Compound & Space group & System & Theory & Calculated band gap [eV] & expt. \\
\hline
Ba2LaAg3O6 & P4/mmm, #123 & - & PW91 & 0.00 & - \\
8H-ZnS & - & [0001] axis strained by +1.5%, remaining dimensions unchanged & HSE06@PBE & 3.07 & unstrained ZnS (8H, P63mc): band gap 3.83 eV \\
K2CaH2Cl2 & P4/mmm, #123 & - & LDA & 3.16 & - \\
Co4GeSi3 & R3, #146 & P = 12 GPa & HSEsol & 0.00 & - \\
NaMg2Ta3O10 & P4/mmm & - & PBE & 1.52 & - \\
BiAsSe2Te & - & sheet, -1% biaxial strain in its plane & HSE03 & 1.31 & - \\
TiSn3S4Se4 & C2/m, #12 & (010) biaxial strain, ε = +3% & revTPSS & 0.00 & - \\
PbCdS2 & P3m1 & - & HSE06@PBE & 1.84 & - \\
Hf2Al3C4 & P63/mmc & +3.6% shear strain between [0001] and [1-100] & r2SCAN & 0.00 & - \\
rhombohedral WS2 & - & +2% uniaxial strain parallel to [0001] & GW (G0W0 from PBEsol) & 1.40 & unstrained WS2 (3R, R3m): optical gap 2.07 eV \\
Zr3S & P6322 & - & LDA & 0.00 & - \\
cubic TiH2 & - & - & BLYP & 0.00 & band gap 0 eV (metallic, no gap) \\
KTlBr2 & P-3m1, #164 & - & HSE03 & 3.94 & - \\
InI3 & - & sheet & HSE06@PBE & 2.71 & - \\
InGaAlP3 & Imm2, #44 & (001) biaxial strain, ε = +3% & revPBE & 1.12 & - \\
trigonal K2GeF6 & - & -0.75% uniaxial strain parallel to [0001] & HSE06@PBE & 8.47 & - \\